MgZn2Te3 [Imm2], Bi substituting for Zn, 1 in 10
functional: HSE06 hybrid DFT
remark: doubtful
computed maximum bandgap in the neighbourhood of the Fermi energy: 1.221 eV

ordered Mg0.5Zn0.5O [P3m1]
functional: PW91
computed maximum bandgap in the neighbourhood of the Fermi energy: 1.567 eV
computed energy of the lowest unoccupied state relative to the highest occupied state: 1.567 eV
lab value: Mg0.5Zn0.5O (alloy, P63mc): band gap 4.5 eV (film)

monoclinic CsHSO4
functional: HSE06@PBE
computed maximum bandgap in the neighbourhood of the Fermi energy: 7.561 eV
computed energy of the lowest unoccupied state relative to the highest occupied state: 7.561 eV

Li2 O6 Sn1 W1 [R3], neutral Li interstitial (Li_i), supercell of 40 atoms
functional: r2SCAN meta-GGA
computed maximum bandgap in the neighbourhood of the Fermi energy: 3.198 eV
computed energy of the lowest unoccupied state relative to the highest occupied state: 0.000 eV

ordered Hf0.5Zr0.5O2 [P-4m2], neutral Hf vacancy (V_Hf), supercell of 24 atoms
functional: PBE0@PBE
computed maximum bandgap in the neighbourhood of the Fermi energy: 3.189 eV
computed energy of the lowest unoccupied state relative to the highest occupied state: 2.302 eV
total spin moment per cell: 4 μ_B
max. atomic spin moment ms: 0.418 μ_B

ordered Sn0.5Si0.5O2 [C222_1]
functional: HSE06@PBE
computed maximum bandgap in the neighbourhood of the Fermi energy: 4.729 eV
computed energy of the lowest unoccupied state relative to the highest occupied state: 4.729 eV

Bi3 S2 Sb1 Te4 [Cm]
functional: PBE0@PBE
computed maximum bandgap in the neighbourhood of the Fermi energy: 1.510 eV
computed energy of the lowest unoccupied state relative to the highest occupied state: 1.510 eV

Li2PdO2 [Immm], neutral O interstitial, 45-atom cell
functional: r2SCAN meta-GGA
computed maximum bandgap in the neighbourhood of the Fermi energy: 0.975 eV
computed energy of the lowest unoccupied state relative to the highest occupied state: 0.975 eV

Ag1 Br2 Na1 [R-3m], S on the Br site (S_Br), substituted fraction x = 1/14
functional: HSE06 hybrid DFT
computed maximum bandgap in the neighbourhood of the Fermi energy: 2.474 eV
computed energy of the lowest unoccupied state relative to the highest occupied state: 0.726 eV
total spin moment per cell: 1 μ_B
max. atomic spin moment ms: 0.295 μ_B

SbSeI [Pnma]
functional: optB88-vdW
computed maximum bandgap in the neighbourhood of the Fermi energy: 1.290 eV
computed energy of the lowest unoccupied state relative to the highest occupied state: 1.290 eV
lab value: band gap 1.7 eV (single crystal, indirect)

YTaO4 [I-4m2]
functional: B3LYP
computed maximum bandgap in the neighbourhood of the Fermi energy: 4.287 eV
computed energy of the lowest unoccupied state relative to the highest occupied state: 4.287 eV
lab value: YTaO4 (phase not stated): optical gap 5.1 eV (absorbance spectrum)

Hg3 S1 Se3 Te2 Zn3 [P31m]
functional: r2SCAN meta-GGA
computed maximum bandgap in the neighbourhood of the Fermi energy: 0.373 eV
computed energy of the lowest unoccupied state relative to the highest occupied state: 0.373 eV

B3 N2 P1 [R32], Si on the N site (Si_N) (site 2 of 2), substituted fraction x = 1/12
functional: PBE+D3(BJ)
computed maximum bandgap in the neighbourhood of the Fermi energy: 0.634 eV
computed energy of the lowest unoccupied state relative to the highest occupied state: 0.000 eV

Cs4I3Br [Im-3m]
functional: RPBE
computed maximum bandgap in the neighbourhood of the Fermi energy: 4.045 eV
computed energy of the lowest unoccupied state relative to the highest occupied state: 4.045 eV

Ga1 In1 O4 Zn1 [R3m], Si on the In site (Si_In), substituted fraction x = 1/4
functional: DFT (PBEsol)
computed maximum bandgap in the neighbourhood of the Fermi energy: 1.011 eV
computed energy of the lowest unoccupied state relative to the highest occupied state: 0.000 eV
lab value: undoped Ga1 In1 O4 Zn1 (phase not stated): band gap 3.4 eV

In1 O4 Sc1 Zn1 [R3m]
functional: DFT (PBEsol)
computed maximum bandgap in the neighbourhood of the Fermi energy: 1.812 eV
computed energy of the lowest unoccupied state relative to the highest occupied state: 1.812 eV

GeSiO4 [P21/c]
functional: PBE0@PBE
computed maximum bandgap in the neighbourhood of the Fermi energy: 5.734 eV
computed energy of the lowest unoccupied state relative to the highest occupied state: 5.734 eV

ordered Cd0.5Hg0.5S0.5Se0.5 [P3m1], neutral Cd vacancy (V_Cd), supercell of 36 atoms
functional: r2SCAN meta-GGA
remark: doubtful: the moment doesn't fit the electron count, so bands are partly filled on this k-mesh
computed maximum bandgap in the neighbourhood of the Fermi energy: 0.338 eV
computed energy of the lowest unoccupied state relative to the highest occupied state: 0.000 eV

InGa2Al2As5 [Imm2], neutral In-on-As antisite (next to 2 Ga and 2 In), 30-atom cell
functional: DFT (PBE)
computed maximum bandgap in the neighbourhood of the Fermi energy: 0.224 eV
computed energy of the lowest unoccupied state relative to the highest occupied state: 0.000 eV

ordered ZrGe0.5Si0.5O4 [I-4]
functional: DFT (PBE)
computed maximum bandgap in the neighbourhood of the Fermi energy: 3.976 eV
computed energy of the lowest unoccupied state relative to the highest occupied state: 3.976 eV

ordered Cd0.5Zn0.5O [P3m1], neutral O vacancy (V_O) (next to 1 Cd and 3 Zn), supercell of 32 atoms
functional: AM05
computed maximum bandgap in the neighbourhood of the Fermi energy: 0.643 eV
computed energy of the lowest unoccupied state relative to the highest occupied state: 0.643 eV

O2 Si1 [P-1]
functional: HSE06@PBE
computed maximum bandgap in the neighbourhood of the Fermi energy: 7.475 eV
computed energy of the lowest unoccupied state relative to the highest occupied state: 7.475 eV
lab value: O2 Si1 (amorphous, fused silica): band gap 9.0 eV (298 K)

Bi2 Ge1 Te4 [R-3m]
functional: rev-vdW-DF2
computed maximum bandgap in the neighbourhood of the Fermi energy: 0.504 eV
computed energy of the lowest unoccupied state relative to the highest occupied state: 0.504 eV
lab value: band gap 0.18 eV

ordered W0.5Mo0.5Se2 [P-6m2], Sb on the Mo site (Sb_Mo), substituted fraction x = 1/4
functional: rev-vdW-DF2
computed maximum bandgap in the neighbourhood of the Fermi energy: 0.286 eV
computed energy of the lowest unoccupied state relative to the highest occupied state: 0.000 eV
lab value: W0.5Mo0.5Se2 (monolayer, P63/mmc): optical gap 1.65 eV (monolayer, 12 K, photoluminescence)

O3 Sr1 Ti1 [P4/mmm], N on the O site (N_O) (site 2 of 2), +1.5% (001) epitaxial strain, dopant fraction 1/18
functional: HSE06 hybrid DFT
remark: doubtful
computed maximum bandgap in the neighbourhood of the Fermi energy: 1.781 eV
lab value: undoped O3 Sr1 Ti1 (cubic perovskite, Pm-3m): band gap 3.3 eV (indirect, approximate)

InGaSeTe [P-6m2]
functional: HSE06+D3(BJ)
computed maximum bandgap in the neighbourhood of the Fermi energy: 0.962 eV
computed energy of the lowest unoccupied state relative to the highest occupied state: 0.962 eV

tetragonal perovskite BaTiO3, neutral O interstitial (O_i), supercell of 30 atoms
functional: mBJ
computed maximum bandgap in the neighbourhood of the Fermi energy: 2.901 eV
computed energy of the lowest unoccupied state relative to the highest occupied state: 2.901 eV
lab value: undoped BaTiO3 (tetragonal, P4mm): band gap 3.3 eV

Br6 Mg2 V1 [P-31m]
functional: BLYP
computed maximum bandgap in the neighbourhood of the Fermi energy: 1.240 eV
computed energy of the lowest unoccupied state relative to the highest occupied state: 1.240 eV

Ge1 N2 Zn1 [R-3m]
functional: PBEsol+D3
computed maximum bandgap in the neighbourhood of the Fermi energy: 0.764 eV
computed energy of the lowest unoccupied state relative to the highest occupied state: 0.764 eV
lab value: Ge1 N2 Zn1 (Pna21): band gap 3.2 eV (powder, diffuse reflectance at room temperature)

Al1 O3 Y1 [R32]
functional: HSE06@PBE
computed maximum bandgap in the neighbourhood of the Fermi energy: 6.040 eV
computed energy of the lowest unoccupied state relative to the highest occupied state: 6.040 eV

6H-SiC, neutral C vacancy (V_C) (site 2 of 3), supercell of 48 atoms
functional: r2SCAN meta-GGA
computed maximum bandgap in the neighbourhood of the Fermi energy: 0.859 eV
computed energy of the lowest unoccupied state relative to the highest occupied state: 0.025 eV
lab value: undoped SiC (6H, P63mc): band gap 2.9 eV (298 K)

Ba2 O6 Sn1 Zr1 [P4/mmm], neutral Ba interstitial (Ba_i), supercell of 30 atoms
functional: DFT (PBEsol)
computed maximum bandgap in the neighbourhood of the Fermi energy: 1.747 eV
computed energy of the lowest unoccupied state relative to the highest occupied state: 0.077 eV
lab value: undoped BaZr0.5Sn0.5O3 (alloy, Pm-3m): band gap 4.2 eV (UV-vis diffuse reflectance at room temperature)